{"compound": "barium monosilicide (BaSi)", "space_group": "Cmcm, #63", "method": "PBEsol", "volume per atom [Å³ per atom]": 30, "experimental value": "volume 30.97 Å³/atom (diffraction)"}
{"compound": "cubic gallium(III) antimonide", "system": "-1% biaxial strain in the (001) plane", "method": "PET-MAD-S 1.6 (machine-learned potential)", "volume per atom [Å³ per atom]": 29}
{"compound": "δ-titanium(III) nitride", "system": "at 7.5 GPa", "method": "GFN1-xTB (tight binding)", "volume per atom [Å³ per atom]": 9, "experimental value": "TiN (Fm-3m) at ambient pressure: volume 9.51 Å³/atom (diffraction)"}
{"compound": "beta-lithium aluminide", "space_group": "Fd-3m, #227", "method": "PW91", "volume per atom [Å³ per atom]": 16}
{"compound": "ScInN2", "space_group": "R3m", "method": "PET-MAD-S 1.6 (machine-learned potential)", "volume per atom [Å³ per atom]": 15}
{"compound": "PtS", "space_group": "P42/mmc", "system": "-1.5% uniaxial strain along [001]", "method": "PBE", "volume per atom [Å³ per atom]": 19, "experimental value": "unstrained PtS (P42/mmc): volume 18.36 Å³/atom (diffraction)"}
{"compound": "yttrium monotelluride (YTe)", "space_group": "P-6m2, #187", "method": "PBE", "volume per atom [Å³ per atom]": 30, "experimental value": "YTe (Fm-3m): volume 28.30 Å³/atom (diffraction)"}
{"compound": "SrGaSnH", "space_group": "P3m1, #156", "system": "-0.8% biaxial strain in the (0001) plane", "method": "MACE-MPA-0 (machine-learned potential)", "volume per atom [Å³ per atom]": 22, "experimental value": "unstrained SrGaSnH (P3m1): volume 22.59 Å³/atom (diffraction)"}
{"compound": "zinc-blende InAs", "space_group": "F-43m", "method": "PBEsol", "volume per atom [Å³ per atom]": 28, "experimental value": "volume 27.79 Å³/atom (diffraction)"}
{"compound": "MgZnO2", "space_group": "R3m, #160", "method": "LDA", "volume per atom [Å³ per atom]": 11}
{"compound": "B1 common salt", "system": "-1.6% uniaxial strain along [110]", "method": "PBE+D3(BJ)", "volume per atom [Å³ per atom]": 22, "experimental value": "unstrained NaCl (Fm-3m): volume 22.42 Å³/atom (295 K, diffraction)"}
{"compound": "cubic BaF2", "space_group": "Fm-3m", "system": "at 7.5 GPa", "method": "PBEsol", "volume per atom [Å³ per atom]": 18, "experimental value": "BaF2 (Fm-3m) at ambient pressure: volume 19.86 Å³/atom (diffraction)"}
{"compound": "L12 ZrIr3", "system": "+3% biaxial strain in the (001) plane", "method": "PBEsol", "volume per atom [Å³ per atom]": 16, "experimental value": "unstrained ZrIr3 (Pm-3m): volume 15.29 Å³/atom (diffraction)"}
{"compound": "caesium silver antimony chloride double perovskite", "method": "PBEsol", "volume per atom [Å³ per atom]": 29, "experimental value": "volume 30.32 Å³/atom (213 K, diffraction)"}
{"compound": "Mg2Si", "space_group": "Fm-3m", "system": "-1.5% uniaxial strain along [110]", "method": "r²SCAN", "volume per atom [Å³ per atom]": 21, "experimental value": "unstrained Mg2Si (Fm-3m): volume 21.22 Å³/atom (diffraction)"}
{"compound": "wurtzite CdSe", "space_group": "P63mc", "method": "LDA", "volume per atom [Å³ per atom]": 28, "experimental value": "volume 28.05 Å³/atom (diffraction)"}
{"compound": "zinc-blende ZnS", "method": "PBEsol", "volume per atom [Å³ per atom]": 19, "experimental value": "volume 19.84 Å³/atom (diffraction)"}
{"compound": "NaCl-type caesium iodide", "method": "PBEsol", "volume per atom [Å³ per atom]": 56, "experimental value": "CsI (Pm-3m): volume 47.62 Å³/atom (diffraction)"}
{"compound": "1T-palladium ditelluride", "system": "at 3 GPa", "method": "SevenNet-0 (machine-learned potential)", "volume per atom [Å³ per atom]": 24, "experimental value": "PdTe2 (P-3m1) at ambient pressure: volume 23.90 Å³/atom (113 K, diffraction)"}
{"compound": "2H-SiC", "space_group": "P63mc", "system": "-1% biaxial strain in the (10-10) plane", "method": "r2SCAN+rVV10", "volume per atom [Å³ per atom]": 10, "experimental value": "unstrained SiC (P63mc): volume 10.34 Å³/atom (diffraction)"}
{"compound": "Al2AsSb", "space_group": "P-4m2", "system": "at 2 GPa", "method": "r²SCAN", "volume per atom [Å³ per atom]": 25}
{"compound": "rock-salt LiBr", "space_group": "Fm-3m", "method": "PBEsol", "volume per atom [Å³ per atom]": 20, "experimental value": "volume 20.81 Å³/atom (diffraction)"}
{"compound": "ZrTiN2", "space_group": "P4/nmm", "system": "2 + 2 superlattice", "method": "MACE-MPA-0 (machine-learned potential)", "volume per atom [Å³ per atom]": 11}
{"compound": "LaSCl", "space_group": "P4/nmm", "method": "r²SCAN", "volume per atom [Å³ per atom]": 28, "experimental value": "LaSCl (Pbcm): volume 28.01 Å³/atom (diffraction)"}